Compound & Symmetry & System & experimental value & Functional & Result \\
\hline
SrScO2F & Cmcm & - & - & r2SCAN+rVV10 & formation energy -3.72 eV/atom \\
K$_2$Na$_2$PdH$_4$ & I4mm & - & - & HSE & calculated band gap 0.83 eV \\
FeZrCl6 & P-31c & - & - & r2SCAN+U & density 2.79 g/cm³; energy above competing phases -5 meV/atom \\
Co$_7$Ni$_3$Ga$_4$ & R3 & - & - & r²SCAN & magnetic moment 0.71 μB/atom \\
BaInSn & P6$_3$/mmc & - & - & r²SCAN & bulk modulus 34 GPa \\
demicheleite-(I) (BiSI) & Pnma & - & volume 29.62 Å³/atom (diffraction) & rev-vdW-DF2 & volume 30.8 Å³/atom \\
L21 TiMnCo$_2$ & - & transition: Curie & - & PBE force theorem, mean field & mean-field Curie temperature by the force theorem 1294 K \\
Y$_2$ZnPbBi & P6$_3$/mmc & - & - & r²SCAN & magnetic moment 0.00 μB/atom \\
Pb2Mg5Se7 & R-3m & - & - & r2SCAN+rVV10 & formation energy -1.21 eV/atom \\
KNi$_2$Te$_2$ & I4/mmm & - & - & r2SCAN+rVV10 & density 5.83 g/cm³; energy above competing phases 35 meV/atom; cohesive energy 3.61 eV/atom; states at Fermi level 0.33 per eV per atom \\
ordered Ba$_{0.5}$Sr$_{0.5}$O$_2$ & I$\bar{4}$2d & - & - & HSE & calculated band gap 4.75 eV \\
TaOsIr & P63/mmc & - & - & r²SCAN & volume 15.3 Å³/atom \\